Simulation summary

Ti2MoWCN (space group Imm2), (001) plane strained biaxially by +1.5% | GGA-PBE | lattice constant a 4.259 Å | lattice constant b 4.341 Å | lattice constant c 8.335 Å | density 8.654 g/cm³ | mean distance to the nearest neighbour 2.033 Å | shortest distance from C to its first shell of neighbours 2.051 Å
PtSn4 (space group Ccce), (001) plane strained biaxially by +1.5% | r²SCAN | lattice constant a 6.561 Å | lattice constant b 11.64 Å | lattice constant c 6.391 Å | density 9.119 g/cm³ | mean distance to the nearest neighbour 2.819 Å | shortest distance from Pt to its first shell of neighbours 2.819 Å [experimental value: PtSn4 (Ccce): a = 6.419 Å (298 K, Bond X-ray diffractometry, on the paper's own axes)]
ZrTi3Si4 (space group Pmm2) | GGA-PBEsol (remark: doubtful) | lattice constant a 3.656 Å | lattice constant b 7.463 Å | lattice constant c 4.466 Å | mean distance to the nearest neighbour 2.601 Å
Gd3Co2Ni7 (space group R-3m) | PBE+U | lattice constant a 4.988 Å | lattice constant c 24.55 Å
Ba3Mn2MoO9 (space group P63/mmc) | PBE+U | lattice constant a 5.790 Å | lattice constant c 14.37 Å
CsRbSn2I6 (space group P4/mmm) | GGA-PBE | lattice constant a 6.290 Å | lattice constant c 12.58 Å | density 4.061 g/cm³ | mean distance to the nearest neighbour 3.400 Å
Sn2S3Se (space group Imm2), (001) plane strained biaxially by +1.5% | r²SCAN | lattice constant a 7.536 Å | lattice constant b 7.638 Å | lattice constant c 10.40 Å | density 4.576 g/cm³ | mean distance to the nearest neighbour 2.591 Å | shortest distance from Sn to its first shell of neighbours 2.564 Å
brunogeierite (GeFe2O4), ε_[111] = +1.6%, uniaxial | GGA-PBE | lattice constant a 8.463 Å | density 5.444 g/cm³ | mean distance to the nearest neighbour 1.897 Å | shortest distance from O to its first shell of neighbours 1.805 Å | longest distance from O to its first shell of neighbours 1.805 Å | mean transverse strain -0.621 % [experimental value: unstrained GeFe2O4 (spinel, Fd-3m): a = 8.411 Å (normal spinel); unstrained GeFe2O4 (brunogeierite, Fd-3m): density 5.51 g/cm³ (calculated from X-ray cell)]
Sr2RuTaO6 (space group P4/mmm), ε_[110] = +1.5%, uniaxial | GGA-PBEsol | lattice constant a 3.990 Å | lattice constant c 7.885 Å | density 7.321 g/cm³ | mean distance to the nearest neighbour 2.109 Å | shortest distance from Sr to its first shell of neighbours 2.656 Å | longest distance from Sr to its first shell of neighbours 2.962 Å
Mg5Zn2O7 (space group R-3m) | GGA-PBEsol | lattice constant a 2.994 Å | lattice constant c 51.15 Å | density 4.571 g/cm³ | mean distance to the nearest neighbour 2.106 Å | shortest distance from Mg to its first shell of neighbours 2.095 Å | longest distance from Mg to its first shell of neighbours 2.112 Å
CrAl5 (space group P6322), (0001) plane strained biaxially by +1.5% | GGA-PBE | lattice constant a 4.901 Å | lattice constant c 8.701 Å | density 3.429 g/cm³ | mean distance to the nearest neighbour 2.714 Å | shortest distance from Cr to its first shell of neighbours 2.707 Å | longest distance from Cr to its first shell of neighbours 2.830 Å
Ga4PAsSb2 (space group Cm), (001) plane strained biaxially by -2% | GGA-PBE | lattice constant a 13.57 Å | lattice constant b 4.106 Å | lattice constant c 7.340 Å | density 5.171 g/cm³ | mean distance to the nearest neighbour 2.471 Å | shortest distance from P to its first shell of neighbours 2.376 Å
Y2PdInSn4 (space group P4/mmm), ε_[110] = +3%, uniaxial | GGA-PBEsol | lattice constant a 4.646 Å | lattice constant c 8.573 Å | density 7.848 g/cm³ | mean distance to the nearest neighbour 3.106 Å | shortest distance from Y to its first shell of neighbours 3.068 Å | longest distance from Y to its first shell of neighbours 3.351 Å
Ta2Nb3N5 (space group C2/m), at 8 GPa | r²SCAN | lattice constant a 10.27 Å | lattice constant b 3.062 Å | lattice constant c 7.798 Å | density 11.23 g/cm³ | mean distance to the nearest neighbour 2.144 Å | shortest distance from N to its first shell of neighbours 2.111 Å
In5GaN6 (space group P3m1), ε_[11-20] = -3%, uniaxial | r²SCAN | lattice constant a 3.495 Å | lattice constant c 17.10 Å | density 6.828 g/cm³ | mean distance to the nearest neighbour 2.095 Å | shortest distance from In to its first shell of neighbours 2.131 Å | longest distance from In to its first shell of neighbours 2.183 Å
SnSi3C2Ge2 (space group Cm) | GGA-PBEsol | lattice constant a 11.18 Å | lattice constant b 3.129 Å | lattice constant c 7.357 Å | density 4.850 g/cm³ | mean distance to the nearest neighbour 2.074 Å | β of the conventional cell 98.01 °
Ga3PAsSb (space group Imm2) | GGA-PBE | lattice constant a 4.120 Å | lattice constant b 4.121 Å | lattice constant c 17.44 Å | density 4.899 g/cm³ | mean distance to the nearest neighbour 2.493 Å
LaAgOS (lanthanum silver oxysulfide) (space group P3m1), (0001) plane strained biaxially by +0.8% | GGA-PBE | lattice constant a 4.230 Å | lattice constant c 5.848 Å | density 5.402 g/cm³ | mean distance to the nearest neighbour 2.442 Å | shortest distance from O to its first shell of neighbours 2.442 Å | longest distance from O to its first shell of neighbours 2.442 Å [experimental value: unstrained LaAgOS (P4/nmm): density 6.3 g/cm³ (directly measured, not from X-ray cell, measured density)]
MoAl5 (space group P6322), ε_[0001] = -2%, uniaxial | r²SCAN | lattice constant a 4.889 Å | lattice constant c 8.649 Å | density 4.282 g/cm³ | mean distance to the nearest neighbour 2.705 Å | shortest distance from Mo to its first shell of neighbours 2.702 Å | longest distance from Mo to its first shell of neighbours 2.823 Å [experimental value: unstrained MoAl5 (P6322): a = 4.912, c = 8.86 Å (diffraction); unstrained MoAl5 (phase not stated): density 3.981 g/cm³ (X-ray)]
Cu2Sc3GaO8 (space group R-3m) | GGA-PBE | lattice constant a 6.228 Å | lattice constant c 14.77 Å | density 4.615 g/cm³ | mean distance to the nearest neighbour 2.041 Å | shortest distance from Cu to its first shell of neighbours 1.980 Å | longest distance from Cu to its first shell of neighbours 2.055 Å
TiWCP (space group R3m) | GGA-PBEsol | lattice constant a 3.133 Å | lattice constant c 17.57 Å | density 9.160 g/cm³ | mean distance to the nearest neighbour 2.214 Å | shortest distance from Ti to its first shell of neighbours 2.096 Å | longest distance from Ti to its first shell of neighbours 2.096 Å
TaSi2C3 (space group P3m1), (11-20) plane strained biaxially by -0.5% | GGA-PBE | lattice constant a 3.163 Å | lattice constant c 16.15 Å | density 6.459 g/cm³ | mean distance to the nearest neighbour 1.934 Å | shortest distance from Si to its first shell of neighbours 1.899 Å | longest distance from Si to its first shell of neighbours 1.940 Å
CoSnH3 (space group Cmcm), ε_[001] = +3%, uniaxial | PBE+D3(BJ) | lattice constant a 3.208 Å | lattice constant b 13.16 Å | lattice constant c 4.823 Å | density 5.892 g/cm³ | mean distance to the nearest neighbour 1.483 Å | shortest distance from Co to its first shell of neighbours 1.592 Å
elemental silicon-XII | GGA-PBEsol | lattice constant a 9.369 Å | lattice constant c 5.605 Å | density 2.627 g/cm³ | mean distance to the nearest neighbour 2.360 Å | shortest distance from Si to its first shell of neighbours 2.360 Å | longest distance from Si to its first shell of neighbours 2.419 Å [experimental value: Si (Fd-3m): density 2.33 g/cm³ (bulk)]
RhCu3 (space group Cmmm), (001) plane strained biaxially by +0.75% | GGA-PBEsol | lattice constant a 5.246 Å | lattice constant b 7.194 Å | lattice constant c 2.573 Å | density 10.04 g/cm³ | mean distance to the nearest neighbour 2.571 Å | shortest distance from Rh to its first shell of neighbours 2.571 Å
SrZrO3 (strontium zirconium oxide) (space group Pnma), ε_[010] = -3%, uniaxial | r²SCAN | lattice constant a 5.878 Å | lattice constant b 7.972 Å | lattice constant c 5.852 Å | density 5.495 g/cm³ | mean distance to the nearest neighbour 2.166 Å | shortest distance from Sr to its first shell of neighbours 2.490 Å [experimental value: SrZrO3 (perovskite, Pnma): a = 4.1 Å (on the paper's own axes); unstrained SrZrO3 (Pnma): density 5.48 g/cm³]
InGaS3 (space group C2/m), (001) plane strained biaxially by +0.5% | r²SCAN | lattice constant a 16.55 Å | lattice constant b 3.792 Å | lattice constant c 7.170 Å | density 4.237 g/cm³ | mean distance to the nearest neighbour 2.341 Å | shortest distance from In to its first shell of neighbours 2.557 Å
Li4Cd2CS2 (space group P4/mmm), at p = 1.5 GPa | GGA-PBE | lattice constant a 4.490 Å | lattice constant c 6.852 Å | density 3.951 g/cm³ | mean distance to the nearest neighbour 2.299 Å | mean distance from the Li site to its first shell of neighbours 2.777 Å
IrCo7 (space group P-6m2), (0001) plane strained biaxially by +3% | GGA-PBEsol | lattice constant a 2.606 Å | lattice constant c 15.69 Å | density 10.89 g/cm³ | mean distance to the nearest neighbour 2.449 Å | shortest distance from Ir to its first shell of neighbours 2.584 Å | strain normal to the (0001) plane -1.812 %
SnGe5N8 (space group R-3m), ε_[1-100] = +1%, uniaxial | GGA-PBE | lattice constant a 6.008 Å | lattice constant c 14.74 Å | density 6.463 g/cm³ | mean distance to the nearest neighbour 1.968 Å | shortest distance from Ge to its first shell of neighbours 1.915 Å | longest distance from Ge to its first shell of neighbours 2.071 Å
antiperovskite Sc3InN (space group Pm-3m) | GGA-PBE | lattice constant a 4.471 Å | density 4.901 g/cm³ | mean distance to the nearest neighbour 2.420 Å | shortest distance from Sc to its first shell of neighbours 2.235 Å | longest distance from Sc to its first shell of neighbours 2.235 Å [experimental value: a = 4.448 Å (diffraction)]
hexagonal InGaO3, (11-20) plane strained biaxially by -1.5% | LDA | lattice constant a 3.277 Å | lattice constant c 11.77 Å | density 6.950 g/cm³ | mean distance to the nearest neighbour 1.957 Å | shortest distance from Ga to its first shell of neighbours 1.899 Å | longest distance from Ga to its first shell of neighbours 1.921 Å [experimental value: unstrained InGaO3 (P63/mmc): a = 3.31, c = 12.039 Å (database record of J. Inorg. Nucl. Chem. 30)]